First-principles data

At the hybrid DFT (HSE06) level, WRh3 (Pm-3m) shows a longitudinal sound velocity v_l (polycrystalline) of 6.146 km/s, a shear sound speed (polycrystalline) of 3.423 km/s and a Debye temperature from elastic constants of 472.4 K.
According to BEEF-vdW, tetragonal MgPbSe2 (P4/mmm) has a bulk elastic modulus of 48 GPa.
According to DFT (PBEsol), KV2Br6 (P-31m) (spins alternating (11-20) planes) has a net magnetic moment μ of 0.00 μB/atom.
According to DFT (PBEsol), cubic IrIn4 (Im-3m) (lattice parameters set to FeIn4 values) has a bulk elastic modulus of 130 GPa.
According to PBEsol+DMFT, tetragonal FeCu12In3 (P4/mmm) (+1.5% [100] uniaxial strain) has a largest persistent d-electron local moment in the paramagnet of 2.439 Bohr magnetons and an instantaneous d-shell moment (maximum over sites) of 2.654 Bohr magnetons.
At the r2SCAN-L level, Mg2CuAlS4 (I-42m) shows an E_f of -1.26 eV/atom.
At the DFT (PBEsol) level, cubic CoNi (Pm-3m) shows a density of states within about 0.2 eV of the Fermi energy of 1.794 states/eV per atom, a mean carrier speed at the Fermi energy of 2.211 10⁵ m/s, a spin polarisation in the vicinity of the Fermi level of -79.25 % and a largest atomic spin magnetic moment of 1.694 Bohr magnetons. In the lab, CoNi (alloy, Fm-3m) shows an ordered moment of 1.8 μB (for Co, neutron diffuse scattering).
According to hybrid DFT (HSE06), orthorhombic La2Co4MgZn (Amm2) (lattice parameters set to Sc2Co4MgZn values) has a density of states within about 0.2 eV of the Fermi energy of 0.391 states/eV per atom.
At the rVV10 level, monoclinic L-histidine (C6H9N3O2) shows a direction-averaged hole mass m_h (harmonic mean) of 3.261 m_e, a polycrystalline shear modulus in the Voigt-Reuss-Hill approximation of 9.04 GPa, an isotropic Young's modulus in the Voigt–Reuss–Hill (VRH) scheme of 23.48 GPa and a polycrystalline Poisson's ratio ν (Hill average) of 0.298.
According to PBEsol+SOC, Nb (Im-3m) (-1% uniaxial strain along [001]) has a density of states within about 0.2 eV of the Fermi energy of 1.544 states/eV per atom, a mean carrier speed at the Fermi energy of 5.510 10⁵ m/s, a strain energy E_s of 0.813 meV/atom and a uniaxial stress (+ tensile, − compressive) of -1.547 GPa.
According to r2SCAN+rVV10, monoclinic Ni3AgSn3 (Cm) has an E_f of -0.07 eV/atom.
According to DFT (PBEsol), rhombohedral HgMgSeTe (R3m) has a polycrystalline shear modulus in the Voigt-Reuss-Hill approximation of 12.72 GPa, an isotropic Young's modulus in the Voigt–Reuss–Hill (VRH) scheme of 34.72 GPa, a C11 of 63.56 GPa, a C12 of 33.89 GPa, a C13 of 30.47 GPa and a C33 of 67.93 GPa.
According to DFT (PBEsol), cubic Hf3Pb (Pm-3m) has a density of states within about 0.2 eV of the Fermi energy of 0.994 states/eV per atom and a mean carrier speed at the Fermi energy of 3.108 10⁵ m/s.
At the PET-OMAD-S (machine-learned potential) level, orthorhombic NiGe (+1% (001) biaxial strain) shows a strain energy E_s of 1.732 meV/atom and a mean biaxial stress (tension positive) of 2.077 GPa.
At the LDA (VWN) level, hexagonal ScGe3 (P63/mmc) (remark: doubtful) shows a density of states within about 0.2 eV of the Fermi energy of 0.530 states/eV per atom.
According to DFT (LDA), rhombohedral Pt4Au3 (R3) (lattice parameters set to Pt4Cu3 values) has a density of states within about 0.2 eV of the Fermi energy of 0.795 states/eV per atom.